{"formula": "Al₅Ag", "sg": "P3m1, No. 156", "case": "neutral B interstitial, 48-atom cell", "xc": "DFT-LDA", "DOS within ~0.4 eV of E_F [states/eV per atom]": 0.364}
{"formula": "Sn2Ge3C", "sg": "Cm", "xc": "AM05", "DOS within ~0.4 eV of E_F [states/eV per atom]": 0.160}
{"formula": "Al₆Ba₅", "sg": "P-6m2, No. 187", "case": "K incorporated on the Ba sublattice (5-fold site), 1 in 15", "xc": "DFT (PBEsol)", "DOS within ~0.4 eV of E_F [states/eV per atom]": 0.685}
{"formula": "MgGa3", "sg": "Pm-3m", "case": "Si substituting for Ga, 1 in 24", "xc": "DFT (PBEsol)", "DOS within ~0.4 eV of E_F [states/eV per atom]": 0.393}
{"formula": "HfMn4Ga", "sg": "F-43m", "case": "Cd substituting for Ga, 1 in 4", "xc": "MS-PBEl", "remark": "doubtful: the result may owe much to the strain of another method's geometry", "DOS within ~0.4 eV of E_F [states/eV per atom]": 1.162, "spin polarization around the Fermi energy [%]": -14.30, "total spin magnetic moment of the cell [μ_B]": 34.38, "highest spin magnetic moment among all atomic sites [μ_B]": 2.386}
{"formula": "AuPd", "sg": "C2/m, No. 12", "case": "neutral vacant Au site, 36-atom cell", "xc": "HSEsol", "DOS within ~0.4 eV of E_F [states/eV per atom]": 0.553}
{"formula": "Sc₂PTe₂", "case": "Cl incorporated on the Te sublattice in a sheet, 4.17% Cl", "xc": "r2SCAN meta-GGA", "DOS within ~0.4 eV of E_F [states/eV per atom]": 0.292}
{"formula": "AgY₄SeS₂", "sg": "P2/m, No. 10", "xc": "r²SCAN+SOC", "DOS within ~0.4 eV of E_F [states/eV per atom]": 0.512}
{"formula": "Y8IrSi15", "sg": "P-6m2", "xc": "HSE06 hybrid DFT", "DOS within ~0.4 eV of E_F [states/eV per atom]": 0.350}
{"formula": "Cr₃Hf₃AsP₂", "sg": "P-62m, No. 189", "xc": "DFT (PBEsol)", "DOS within ~0.4 eV of E_F [states/eV per atom]": 0.684, "mixing enthalpy with respect to P-62m HfCrP and P-62m HfCrAs [meV/atom]": 30.58}
{"formula": "NbRu2Al", "sg": "Fm-3m", "xc": "DFT-LDA", "DOS within ~0.4 eV of E_F [states/eV per atom]": 0.128}
{"formula": "Co4N", "sg": "Pm-3m", "xc": "AM05", "DOS within ~0.4 eV of E_F [states/eV per atom]": 1.171, "spin polarization around the Fermi energy [%]": -73.06, "highest spin magnetic moment among all atomic sites [μ_B]": 1.825, "experiment": "Co4N (Pm-3m): ordered moment 1.75 μB (film, for Co, 17 K, polarised neutron reflectivity at 0.5 T)"}
{"formula": "Ti₄LaCa₃O₁₂", "sg": "Pm, No. 6", "case": "Sc incorporated on the Ti sublattice (site 2 of 2), 1 in 8", "xc": "DFT (PBEsol)", "DOS within ~0.4 eV of E_F [states/eV per atom]": 0.148}
{"formula": "Ir3PtGe4", "sg": "Pm", "case": "Sb substituting for Ge (next to 4 Ir and 2 Pt), 1 in 16", "xc": "BEEF-vdW", "DOS within ~0.4 eV of E_F [states/eV per atom]": 0.311}
{"formula": "Ta3V7Ge6", "sg": "P-62m", "case": "neutral V vacancy (8-fold site), 32-atom cell", "xc": "DFT (PBEsol)", "DOS within ~0.4 eV of E_F [states/eV per atom]": 0.770}
{"formula": "NbMo2Se2Te4", "sg": "P3m1", "xc": "r²SCAN+rVV10", "DOS within ~0.4 eV of E_F [states/eV per atom]": 0.489}
{"formula": "CuRu₂Sc₃", "sg": "P4/mmm, No. 123", "case": "Ni incorporated on the Ru sublattice, 12.5% Ni", "xc": "r²SCAN+rVV10+SOC", "DOS within ~0.4 eV of E_F [states/eV per atom]": 0.520}
{"formula": "Al₂CuNiPt₂Ti₂", "sg": "P-4m2, No. 115", "case": "Ga incorporated on the Ni sublattice, 1 in 4", "xc": "DFT (PBEsol)", "DOS within ~0.4 eV of E_F [states/eV per atom]": 0.565}
{"formula": "MgAg2Ga5", "sg": "Pbam", "case": "Si substituting for Ga (site 2 of 3), 1 in 20", "xc": "HSE06 hybrid DFT", "DOS within ~0.4 eV of E_F [states/eV per atom]": 0.274}
{"formula": "La2Pd4Ge3As", "sg": "P4mm", "xc": "DFT (PBEsol)", "DOS within ~0.4 eV of E_F [states/eV per atom]": 0.518}
{"formula": "Y₄CS₃", "sg": "I4/mmm, No. 139", "case": "N incorporated on the S sublattice (site 1 of 2), 1 in 12", "xc": "r2SCAN meta-GGA", "DOS within ~0.4 eV of E_F [states/eV per atom]": 0.260}
{"formula": "YbAl2", "sg": "Fd-3m", "case": "neutral O interstitial, 24-atom cell", "xc": "HISS", "DOS within ~0.4 eV of E_F [states/eV per atom]": 0.386}
{"formula": "Cs2Ag2CrTe4", "sg": "C2/m", "xc": "HSE06 hybrid DFT", "DOS within ~0.4 eV of E_F [states/eV per atom]": 0.310, "spin polarization around the Fermi energy [%]": 16.62, "highest spin magnetic moment among all atomic sites [μ_B]": 3.539}
{"formula": "D022 tantalum trialuminide", "sg": "I4/mmm, No. 139", "case": "Be incorporated on the Al sublattice (site 1 of 2), 6.67% Be", "xc": "DFT (PBEsol)", "DOS within ~0.4 eV of E_F [states/eV per atom]": 0.219}